When ThTi₂O₆ (space group C2/m) is calculated with r2SCAN+rVV10, the formation energy from the elements is -3.66 eV per atom. As measured, ThTi2O6 (C2/m) has a formation enthalpy of -3.566 eV/atom (298 K, oxide melt drop solution calorimetry). We ran r2SCAN+rVV10 on Nb₂Br₇F₃ (space group P1̄) and found that its formation energy from the elements is -1.70 eV per atom. When MoNCl₃ (space group P1̄) is calculated with r2SCAN+D4, the formation energy from the elements is -0.90 eV per atom. When SrB2O4 (space group C2) is calculated with PBE, the formation energy from the elements is -2.71 eV per atom.